1. MnCoGeO4 (space group C2/m): PBE+U volume 11.3 Å³ per atom
2. TiPtSi (space group F-43m): DFT (LDA) volume 16.3 Å³ per atom
3. AlSc2N3 (space group P-3m1): DFT-PBEsol volume 10.2 Å³ per atom
4. ordered HgS0.5Te0.5 (space group P3m1), under biaxial strain of -2% in the (0001) plane: PET-MAD-S 1.6 (machine-learned potential) volume 30.0 Å³ per atom
5. Al4SeS3 (space group P3m1): PBE+D3(BJ) volume 22.1 Å³ per atom
6. delta-MoN (space group P63mc), -1% biaxial strain in the (0001) plane: MACE-MPA-0 (machine-learned potential) (remark: doubtful) volume 9.8 Å³ per atom [experiment: unstrained MoN (P63mc): volume 10.01 Å³/atom (diffraction)]
7. Cd2ZnTe3 (space group Imm2), uniaxial strain ε = +1.5% along [001]: optB86b-vdW volume 33.0 Å³ per atom
8. B2 RhAl: MACE-MPA-0 (machine-learned potential) volume 13.5 Å³ per atom
9. Co3Sn2S2 (space group R-3m), -2% biaxial strain in the (11-20) plane: PET-OMat-S (machine-learned potential) volume 15.4 Å³ per atom [experiment: unstrained Co3Sn2S2 (R-3m): volume 15.54 Å³/atom (diffraction)]
10. ordered Sn0.5Ge0.5O2 (space group Cmmm): DFT-r2SCAN volume 10.7 Å³ per atom
11. Zr2SbN2 (space group I4/mmm), 2 GPa: DFT (LDA) volume 16.6 Å³ per atom
12. ZnRuP2 (space group R3m): DFT-PBE volume 19.2 Å³ per atom
13. Na2H (space group P-3m1): DFT-r2SCAN volume 21.0 Å³ per atom
14. Fe2Ni5 (space group Immm): DFT-PBE volume 11.1 Å³ per atom
15. FeO (space group R-3m): DFT-PBEsol volume 9.2 Å³ per atom [experiment: volume 10.05 Å³/atom (10 K, diffraction)]
16. Sc2InN3 (space group P-3m1): CHGNet 0.3.0 (machine-learned potential) volume 12.0 Å³ per atom